Within PBEsol, Cu2Ge3Se5 in R-3m is found to have a density of states within about 0.2 eV of the Fermi energy of 0.277 states/eV per atom.
Within LC-ωPBE, PbSnS3 in P4/mbm, No. 127 is found to have a calculated band gap E_g of 4.66 eV. Measurements on PbSnS3 (orthorhombic, Pnma) find a band gap of 1.05 eV.
KBaBi in F-43m, No. 216 was studied in PBEsol, where its lowest optical-branch frequency at the BZ center (negative for an imaginary mode) equals 79.91 cm⁻¹ and its birefringence (n_e − n_o) equals 0.000.
Pd2Ga3 in P63/mmc was studied in r2SCAN, where its cell volume per atom equals 17.0 Å^3/atom.
C4H7BrINS2 in Cc, No. 9 was studied in r2SCAN, where its cell volume per atom equals 14.8 Å^3/atom. Experimentally, it has a volume of 14.56 Å³/atom (293 K, diffraction).
Within r2SCAN, NbSn in Pm-3m, No. 221 is found to have a crystallographic density D_x of 8.950 g cm⁻³, a ⟨d_NN⟩ of 2.943 Å, a cell length a of 3.399 Å and a closest interatomic contact involving tin of 2.943 Å.
Sc3HfAg4 in P4/mmm, No. 123 was studied in PBEsol, where its cell volume per atom equals 19.2 Å^3/atom.
Within LDA, Ni2AgPb in I4/mmm, No. 139 is found to have a density of states within about 0.4 eV of the Fermi energy of 0.630 states/eV per atom.
Within HSE03, Co4Sb4SeS3 in R3 is found to have a calculated band gap E_g of 1.14 eV.
Sr2CuP2O8 in C2/m, No. 12 was studied in optB88-vdW (remark: doubtful: a missing or small moment may come from starting with too little spin, or none), where its highest spin magnetic moment among all atomic sites equals 0.000 Bohr magnetons.
Within PBEsol, BaAl2ZrO6 in P2_1/c, No. 14 (pressure: 10 GPa) is found to have a directional harmonic mean hole mass ⟨1/m_h*⟩⁻¹ of 1.420 m_e.
Within HSE06, NiPtTe10 in C2/m (-1% biaxial strain in the (001) plane) is found to have a calculated band gap E_g of 0.00 eV.